Ni2SiO4 in Fd-3m, Hf replacing Ni, sublattice concentration 1/8 by DFT-r2SCAN (remark: doubtful) → net spin magnetisation per cell 12 Bohr magnetons
GaPtSi in F-43m by r2SCAN+SOC (remark: doubtful) → electronic density of states near the Fermi level (within about 0.4 eV) 0.341 states/eV per atom
Rh2AgSi in P4/mmm, (110) surface, 8.1 Å film by SCAN+rVV10 (remark: doubtful: it includes the strain energy of another functional's geometry) → surface energy γ 2.06 J m-2
α-Li2O by HSE12 → calculated largest gap near EF 7.147 eV, calculated ε(lowest unoccupied) − ε(highest occupied) 7.147 eV [experimental value: band gap = 8.0 eV]